| Formula | Symmetry | System | Theory | Remark | Calculated energy band gap [eV] | measured |
|---|---|---|---|---|---|---|
| InGaAl2N4 | Pm, #6 | biaxial ε∥ = -2.4%, (010) plane | PBEsol | - | 1.90 | - |
| fluorite-type tin(IV) oxide | Fm-3m, #225 | in the unit cell of ZrO2 | PBE | doubtful: the gap is so narrow that the bands may be crossed or inverted | 0.04 | unstrained SnO2 (P42/mnm): band gap 3.6 eV (300 K, optical) |
| Ag5CuSn2 | Pmm2, #25 | (001) biaxial strain, ε∥ = +3%, ε⊥ = 0 | PBE | - | 0.00 | - |
| I-aurous bromide | - | - | HSE06@PBE | - | 2.33 | - |
| 4H-carborundum | - | biaxial ε∥ = -3%, (0001) plane | r²SCAN | - | 2.32 | unstrained SiC (4H, P63mc): band gap 3.27 eV (indirect) |
| GeBiSbSe4 | - | two-dimensional crystal | MS2 | - | 0.91 | - |
| CdZnGe2O4 | Cm | - | HSE06@PBE | - | 2.04 | - |
| ZrTi3Si4 | Pm, #6 | biaxial ε∥ = +3.6%, (001) plane | r²SCAN | - | 0.00 | - |
| Al2PSb | R3m, #160 | biaxial ε∥ = +0.5%, (0001) plane | HSE06 | - | 1.05 | - |
| HgSn2 | Fm-3m, #225 | - | LDA | - | 0.00 | - |
| YIn2Cu3O6 | C2/m, #12 | - | HSE06 | - | 2.41 | - |
| HfZrVN3 | P-3m1, #164 | P-3m1 ordering, 33% unlike pairs | PBE | - | 0.00 | - |
| VMoN2 | P4/mmm, #123 | external pressure of 9 GPa | revTPSS | - | 0.00 | - |
| strontium zirconium trioxide (SrZrO3) | P4/mbm, #127 | - | vdW-DF-C09 | - | 3.18 | - |
| RbCu4S3 | P4/mmm, #123 | under +5.4% shear between [110] and [001] | LDA | - | 0.00 | - |
| copper monoxide (CuO) | - | two-dimensional crystal | PBE | - | 0.00 | - |
| AlVAs2Br2 | I-4m2, #119 | biaxial ε∥ = +3%, (001) plane | PBE | doubtful | 0.00 | - |
| PbSnSbCl | R3m, #160 | biaxial ε∥ = +2%, (0001) plane | PW91 | doubtful: the k-points may have missed a band edge, or a crossing of bands | 0.16 | - |
| h-boron nitride | P63/mmc, #194 | -2% [11-20] uniaxial strain | LDA (VWN) | - | 3.43 | unstrained BN (hexagonal, P63/mmc): band gap 6.4 eV (approximate) |
| AuScAg2 | Fm-3m | on the lattice of AuScZn2 | r²SCAN | - | 0.00 | - |
| KCaZrTaO6 | F-43m, #216 | external pressure of 4 GPa | HSE06@PBE | - | 4.66 | - |
| Pb5STe4 | I4/mmm | at 1.5 GPa | HSEsol | - | 0.53 | - |
| In3GaAs4 | P-43m, #215 | +1.6% [111] uniaxial strain | HSE06 | - | 0.23 | unstrained In0.75Ga0.25As (alloy, F-43m): band gap 0.57 eV (12 K, band-to-band photoluminescence peak) |
| Ti2NbN3 | Immm, #71 | +0.75% [100] uniaxial strain | PBE | - | 0.00 | - |
| NbV3O8 | Cmmm, #65 | under +3.38% shear between [001] and [010] | r²SCAN | - | 0.00 | - |
| yttrium orthoniobate (YNbO4) | P21, #4 | (001) biaxial strain, ε∥ = -3%, ε⊥ = 0 | HSE06@PBE | - | 4.52 | unstrained YNbO4 (C2/c): band gap 4.1 eV |
| CuBiTeCl2 | Cmcm | - | rev-vdW-DF2 | - | 1.20 | - |
| clinopyroxene magnesium metagermanate | C2/c, #15 | external pressure of 1.5 GPa | HSE06@PBE | - | 4.21 | MgGeO3 (Pbca) at ambient pressure: optical gap 5.68 eV (polycrystal, 295 K, diffuse reflectance) |
| CsLaAl2As2 | Pm, #6 | - | MS2 | - | 0.46 | - |
| rhombohedral RbGeI3 | R3m | +3% biaxial strain in the (10-10) plane | GW (G₀W₀@PBE) | - | 0.95 | - |
| WNbO4 | Cmmm, #65 | external pressure of 10 GPa | PBEsol | - | 0.00 | - |
| alpha-tin(II) oxide | P4/nmm, #129 | - | rev-vdW-DF2 | - | 0.49 | band gap 0.7 eV |